Simulation summary

Mg4CdO5 in Immm / GGA-PBEsol / hole conductivity effective mass (directional harmonic mean) 1.769 mₑ / polycrystalline shear modulus in the Voigt-Reuss-Hill approximation 96.94 GPa / aggregate Young's modulus Y (VRH) 240.7 GPa / Poisson's ratio from the Hill-averaged bulk and shear moduli 0.242 / polycrystalline longitudinal sound velocity 7.767 km s⁻¹
AlCu₂Co in Immm, #71, +0.75% isotropic strain within the (001) plane / PET-OMat-S (machine-learned potential) / E_strain 1.350 meV per atom / average in-plane stress (tensile positive) 2.344 GPa
Ge₅C in P6̄2m, #189, -1% isotropic strain within the (0001) plane / GFN1-xTB (tight binding) / electronic density of states near the Fermi level (within about 0.4 eV) 0.056 states/eV per atom / E_strain 2.409 meV per atom / average in-plane stress (tensile positive) -2.020 GPa
In₃Ni₂ in P3̄m1, #164 / GGA-PBEsol / atomic volume 17.3 Å^3/atom [measured: volume = 17.65 Å³/atom (diffraction)]
CdSnS2 in R3m / DFT-LDA (remark: doubtful: it includes the strain energy of another functional's geometry) / E_form -0.38 eV atom⁻¹
Hf2ZrGeO8 in P2/m / GGA-PBEsol / hole conductivity effective mass (directional harmonic mean) 1.875 mₑ
GeSb₂Se₂Te₂ in Imm2, #44 / GGA-PBEsol / E_form -0.09 eV atom⁻¹
Ge₂ZrHfO₆ in Pmm2, #25 / GGA-PBEsol (remark: doubtful) / hole conductivity effective mass (directional harmonic mean) 0.710 mₑ
Si3C in P-4m2 / Tersoff (force field) / atomic volume 14.3 Å^3/atom
CuTi in P6₃/mmc, #194 / rVV10 (remark: without LO-TO splitting) / top zone-centre optical mode 295 cm-1
hcp Fe in P63/mmc, +1.12% shear strain between [1-100] and [11-20] / GGA-PBE / electronic density of states near the Fermi level (within about 0.2 eV) 1.138 states/eV per atom / Fermi-surface average of vF 3.915 10⁵ m/s / E_strain 0.737 meV per atom / shear stress 2.046 GPa
simple cubic Bi / GGA-PBE / electronic density of states near the Fermi level (within about 0.2 eV) 0.591 states/eV per atom
GaInPSb in Pmm2, #25, lattice parameters set to InGaAsSb values / MACE-MPA-0 (machine-learned potential) / bulk modulus K 40 GPa
PdPt2Co3O6 in C2/m / WC (remark: doubtful) / electronic density of states near the Fermi level (within about 0.4 eV) 0.286 states/eV per atom
RuLaCa₂O₆ in R3̄, #148, lattice parameters set to Sr₂LaRuO₆ values / HSE06@PBE / calculated energy gap 2.41 eV
Zn₂NF in P4̄m2, #115, under 5 GPa pressure / GGA-PBE / electronic density of states near the Fermi level (within about 0.2 eV) 0.099 states/eV per atom